First-principles data

Calculations on ZnI₂ (P3̄m1, trigonal) with rVV10 yield a volume per atom of 32.7 Å³ per atom.
Calculations on NiYC₂ (Amm2, orthorhombic) with LAK yield an average DOS within approximately ±0.2 eV of the Fermi level of 0.265 states/eV per atom and a mean Fermi velocity ⟨vF⟩ of 4.057 10⁵ m/s.
Calculations on SnBaF₆ (Cmme, orthorhombic) with hybrid DFT (HSE06) yield a calculated E_gap of 6.87 eV.
With hybrid DFT (HSE06), we obtain for CdCu₂SiSe₄ (Pmn2₁, orthorhombic) (+2% strain along [100], no Poisson relaxation) a lowest zone-center optical phonon frequency (negative if imaginary) of 43.90 cm-1.
With DFT (r2SCAN), we obtain for Ca₄As₂ClBr (P2/m, monoclinic) a mean Ca-site bond distance (CN = 6) of 3.027 angstrom.
Calculations on AlSc₂Bi₂N₅ (R3m, rhombohedral) with PET-OMat-S (machine-learned potential) yield a lowest zone-center optical phonon frequency (negative if imaginary) of 51.69 cm-1.
With PET-OMAD-S (machine-learned potential), we obtain for Bi₂ZrHf₃P₂ (P3m1, trigonal) (remark: without LO-TO splitting) a highest optical phonon frequency at Γ of 387 cm-1.
Calculations on ZnLiNaSiSe₄ (Pc, monoclinic) with PET-OMat-S (machine-learned potential) yield a lowest zone-center optical phonon frequency (negative if imaginary) of 36.47 cm-1.
Calculations on PdGe (P2₁3, cubic) (at a pressure of 10 GPa) with DFT (PBEsol) yield an average DOS within approximately ±0.2 eV of the Fermi level of 0.317 states/eV per atom.
With PBEsol0, we obtain for MgPbS₂ (R3̄m, rhombohedral) a calculated minimum vertical band gap of 2.564 eV.
With DFT (r2SCAN), we obtain for Sc2FeRu (P4/mmm) (remark: doubtful) a highest Γ-point phonon frequency of the simulation cell of 290.8 cm-1.
With PET-OMAD-S+D3(BJ) (machine-learned potential), we obtain for In3GaAs3P (Pmm2) a volume per atom of 25.2 Å³ per atom.
With PET-OMat-S (machine-learned potential), we obtain for Al₂RhNi (R3m, rhombohedral) a B0 of 136 GPa.
Calculations on Ca3W2O9 (R-3m) with PBEsol+D3(BJ) yield a volume per atom of 11.6 Å³ per atom.
Calculations on RuTiAl (I4mm) (+2.25% shear strain between [110] and [001]) with DFT (r2SCAN) yield an average DOS within approximately ±0.2 eV of the Fermi level of 0.363 states/eV per atom, a mean Fermi velocity ⟨vF⟩ of 2.767 10⁵ m/s, a spin polarization near the Fermi level of 35.61 %, a largest on-site spin moment of 0.625 μ_B, an energy difference ΔE with respect to the unstrained lattice of 2.462 meV per atom and a stress in shear of 2.377 GPa.
With DFT (r2SCAN), we obtain for Al₃Co₅FeSi₃ (Imm2, orthorhombic) (remark: doubtful) a magnetization M of 0.21 μ_B/atom.
With SevenNet-0+D3(BJ) (machine-learned potential), we obtain for HfSe2 (P21/c) a volume per atom of 22.2 Å³ per atom.
With hybrid DFT (HSE06), we obtain for SnAg₅ (P6̄2m, hexagonal) ((0001) biaxial strain, ε = +1%) (remark: without LO-TO splitting) a highest optical phonon frequency at Γ of 152 cm-1.
Calculations on Hg5S2Se3 (R3m) with DFT (r2SCAN) (remark: without LO-TO splitting) yield a highest optical phonon frequency at Γ of 266 cm-1.
Calculations on Ir₄TiHf₃ (Imm2, orthorhombic) with DFT (r2SCAN) yield a theoretical density of 16.75 g cm⁻³, a mean nearest-neighbor separation of 2.713 angstrom, a length of lattice vector a of 6.052 angstrom, a b of 7.026 angstrom, a c-axis length of 6.304 angstrom and an average distance from Ti to its 14 nearest neighbors of 2.990 angstrom.
Calculations on YCa₂Ba (P4/mmm, tetragonal) with HSE03 yield a volume per atom of 44.9 Å³ per atom.
With PET-OMAD-S (machine-learned potential), we obtain for Ta₃HfCN₃ (Pm3̄m, cubic) a G_Hill of 151.7 GPa, an isotropic Young's modulus in the Voigt–Reuss–Hill (VRH) scheme of 390.3 GPa, a C11 of 667.1 GPa, a C12 of 123.7 GPa, a C44 of 100.5 GPa and a ν (Hill average) of 0.287.
With LAK, we obtain for HfScNO₂ (I2₁2₁2₁, orthorhombic) (remark: doubtful: it includes the strain energy of another functional's geometry) a formation enthalpy of -3.04 eV atom⁻¹.
Measurements on PdSb2 (Pa-3) find a volume of 22.45 Å³/atom (diffraction). With optB86b-vdW, we obtain for PdSb₂ (Pnnm, orthorhombic) a volume per atom of 24.0 Å³ per atom.